Simulation summary

La₂ReO₄Cl₂ (space group Cmmm, no. 65) / r2SCAN+rVV10 / bulk modulus: 72 GPa
TiTa₃N₄ (space group P6̄m2, no. 187) / DFT (r2SCAN) / bulk modulus: 330 GPa
MgZrN₂ (space group I4₁/amd, no. 141) / DFT (r2SCAN) / bulk modulus: 198 GPa
Ca₇Ta₁₆TeO₄₈ (space group Cm, no. 8) / DFT (r2SCAN) / bulk modulus: 154 GPa
Ni₂ZnGe₃ (space group Pn3̄m, no. 224) / DFT (r2SCAN) / bulk modulus: 125 GPa
SrReO₄ (space group P2₁/c, no. 14) / DFT (r2SCAN) / bulk modulus: 58 GPa
pyrochlore Er₂Sn₂O₇ / DFT (r2SCAN) / bulk modulus: 193 GPa; vs measured: bulk modulus 193.5 GPa (powder, ultrasonic resonance)
ZrMoC2 (space group P63/mmc) / DFT (r2SCAN) / bulk modulus: 294 GPa
InGaI3 (space group P21/c) / r2SCAN+rVV10 / bulk modulus: 14 GPa
Pd₂Te₃ (space group R3̄c, no. 167) / DFT (r2SCAN) / bulk modulus: 81 GPa
Ba₇Ta₈O₂₄ (space group I4/mmm, no. 139) / DFT (r2SCAN) / bulk modulus: 200 GPa
Ta₄RePt₂ (space group I4/mmm, no. 139) / DFT (PBEsol) / bulk modulus: 258 GPa
TiNb₃Re₂B₄ (space group Cmcm, no. 63) / DFT (r2SCAN) / bulk modulus: 292 GPa
CeZr2CN2 (space group C2/m) / DFT (r2SCAN) / bulk modulus: 209 GPa
Cs4Bi2O5 (space group P-1) / r2SCAN+rVV10 / bulk modulus: 23 GPa
Na8Ta2WSe12 (space group Cc) / r2SCAN+rVV10 / bulk modulus: 20 GPa
Hf3TiPo2 (space group Pmma) / r2SCAN+D4 / bulk modulus: 45 GPa
CrCoB (space group Pnma, no. 62) / DFT (r2SCAN) / bulk modulus: 223 GPa
NaCu₃S₂ (space group I4̄2d, no. 122) / r2SCAN+rVV10 / bulk modulus: 41 GPa
PtAu₂ (space group P3̄m1, no. 164) / r2SCAN+D4 / bulk modulus: 200 GPa
RhTiCl₇ (space group Pnnn, no. 48) / r2SCAN+U / bulk modulus: 14 GPa
IrOsSbTeSeS (space group Pc, no. 7) / r2SCAN+rVV10 / bulk modulus: 157 GPa
Sr₄Bi₂ScAlO₁₂ (space group P1̄, no. 2) / r2SCAN+rVV10 / bulk modulus: 150 GPa
Ba₇Nb₆O₂₁ (space group R3̄m, no. 166) / DFT (r2SCAN) / bulk modulus: 136 GPa